Computed values

compound; symmetry; case; functional; remark; result; experiment
AuSn₂; I4/mmm; ε_biax = -2.4% in the (001) plane; GGA-PBEsol; doubtful: the k-mesh, or the interpolation on it, may be too coarse; "density of states within about 0.2 eV of the Fermi level 0.344 states/eV per atom; mean Fermi velocity 9.617 10⁵ m/s"; -
BaPb₃; R3̄m; ε_biax = -2.25% in the (0001) plane; PET-OMAD-S (machine-learned potential); -; "energy relative to the unstrained cell 6.132 meV/atom; mean in-plane stress, positive in tension -1.443 GPa"; -
tetragonal barium carbide; -; -; PET-OMAD-S (machine-learned potential); -; volume 22.3 Å³/atom; -
stannite-type Cu₂HgGeS₄; -; -; GGA-PBE; -; volume 20.7 Å³/atom; volume = 19.84 Å³/atom (diffraction)
Ag₃Zn₃Ge₂; Pmm2; ε_biax = +1.6% in the (001) plane; r²SCAN; -; "density of states within about 0.2 eV of the Fermi level 0.324 states/eV per atom; mean in-plane stress, positive in tension 0.966 GPa"; -
HfTiO₄ (hafnium titanate); P2₁2₁2; ε_biax = -3% in the (001) plane; GGA-PBEsol; -; calculated smallest direct gap 2.709 eV; -
SiO₂ (silica); P6₄22; -1.2% uniaxial deformation along [11̄00]; GGA-PBE; -; "energy relative to the unstrained cell 0.862 meV/atom; uniaxial stress, positive in tension -1.485 GPa"; -
CuAlTe₂ (copper aluminum ditelluride); P3m1; ε_biax = -3% in the (0001) plane, all other strains zero; GGA-PBE; -; lowest optical phonon at the zone centre (negative if imaginary) 32.45 cm⁻¹; -
V₂RuFe₃P₁₂; P2/m; -; GGA-PBE; -; "lattice constant a 5.141 Å; lattice constant b 2.739 Å; lattice constant c 17.67 Å; β of the conventional cell 90.20 °"; -
W₂S₃Te; P3̄m1; ordered, space group P3m1, 5% unlike pairs; r²SCAN; doubtful: it includes the strain energy of another functional's geometry; energy relative to the P3m1 order with 20% unlike pairs 3.640 meV/atom; -
wurtzite cadmium sulfide; -; -; PET-OMat-S (machine-learned potential); -; volume 26.2 Å³/atom; volume = 25.12 Å³/atom (diffraction)
Cd₂AsBr; R3m; -; optB88-vdW; doubtful: the cell is unstable against strain in DFT; "shear modulus (Hill average) 3.72 GPa; Young's modulus (Hill average) 10.77 GPa; elastic constant C11 56.36 GPa; elastic constant C12 52.53 GPa; elastic constant C13 17.31 GPa; elastic constant C33 36.00 GPa"; -